Computed values

r2SCAN predicts that Fe$_{3}$Ti$_{3}$N [#227] has an atomic volume of 12.3 Å³/atom.

r2SCAN gives NbMg$_{2}$N$_{3}$ [#164] an atomic volume of 10.8 Å³/atom.

r2SCAN+rVV10 gives Ag$_{2}$TeO$_{2}$ [#4] an atomic volume of 15.8 Å³/atom.

r2SCAN gives CaMgZr2N4 [R-3m] an atomic volume of 12.4 Å³/atom.

HSE06 predicts that copper(II) oxide [#15] has an atomic volume of 9.7 Å³/atom. In experiments on CuO (Cc), the volume is 10.19 Å³/atom (diffraction).

r2SCAN gives Al$_{4}$LaSi$_{3}$ [#164] an atomic volume of 22.2 Å³/atom.

r2SCAN predicts that Ba3H5 [P63/mcm] (no spin) has an atomic volume of 19.7 Å³/atom.

r2SCAN predicts that calcite-type gallium borate [#167] has an atomic volume of 8.6 Å³/atom. In the lab, GaBO3 (R-3c) shows a volume of 8.53 Å³/atom (100 K, diffraction).